{"compound": "rhombohedral ordered Ga₀.₅Al₁.₅O₃", "space_group": "R3", "method": "DFT-HSE06", "theoretical electronic band gap [eV]": 6.39, "experimental value": "Ga0.5Al1.5O3 (alloy, R-3c): band gap = 7.88 eV (film, XPS energy-loss onset)"}
{"compound": "TaRuP2", "space_group": "Pmm2", "method": "r2SCAN+rVV10", "E_f [eV/atom]": -0.66}
{"compound": "β′-molybdenum trioxide", "system": "-1% biaxial strain in the (001) plane", "method": "DFT-PBEsol", "theoretical smallest valence-to-conduction band gap at the same k-point [eV]": 1.460, "experimental value": "MoO3 (orthorhombic alpha-MoO3, Pnma): smallest direct gap = 3.2 eV (nanostructure, diffuse reflectance spectroscopy)"}
{"compound": "double perovskite strontium magnesium tungstate", "space_group": "I4/m", "system": "+2% biaxial strain in the (001) plane", "method": "HSE06@PBE", "theoretical smallest valence-to-conduction band gap at the same k-point [eV]": 4.768, "experimental value": "unstrained Sr2MgWO6 (I4/m): optical gap = 3.6 eV (onset of absorption, approximate)"}
{"compound": "monoclinic MgCu₆O₇", "space_group": "C2/m", "method": "MACE-MPA-0 (machine-learned potential)", "volume per atom [Å³/atom]": 9.6}
{"compound": "GaAl2SbAs2", "space_group": "I-4m2", "system": "at 6 GPa", "method": "DFT-PBE", "volumetric strain [%]": -8.197}
{"compound": "NiTe2", "space_group": "P63/mmc", "method": "DFT (LDA)", "N(E) within ~0.2 eV of EF [states/eV per atom]": 0.516}
{"compound": "trigonal ordered Cd₀.₂₅Hg₀.₂₅Zn₀.₅S", "space_group": "P3m1", "system": "+2.4% biaxial strain in the (0001) plane, other dimensions held", "method": "Stillinger-Weber (force field)", "E(ε) − E(0) [meV atom⁻¹]": 14.98, "average in-plane normal stress (+ tensile, − compressive) [GPa]": 4.300}
{"compound": "hexagonal Ta₂CO", "space_group": "P6̄m2", "system": "at 15 GPa", "method": "LAK", "theoretical electronic band gap [eV]": 0.00}
{"compound": "B2 CoFe", "system": "at 7.5 GPa", "method": "DFT-PBE", "lattice parameter a [Å]": 2.807, "density ρ [g/cc]": 8.616, "average nearest-neighbor distance [Å]": 2.431, "smallest separation between any cobalt atom and another atom [Å]": 2.431, "experimental value": "CoFe (wairauite, Pm-3m) at ambient pressure: density = 8.23 g/cm³ (calculated from X-ray cell); CoFe (CsCl type (B2), Pm-3m) at ambient pressure: a = 2.855 Å"}
{"compound": "KEuAg2As2", "space_group": "P-3m1", "method": "DFT-PBEsol", "highest spin moment of any atom [Bohr magnetons]": 6.386}
{"compound": "monoclinic ordered MgS₀.₂₅Se₀.₇₅", "space_group": "Cm", "system": "Cm order with 46% unlike pairs", "method": "HSE06@PBE", "theoretical electronic band gap [eV]": 3.70}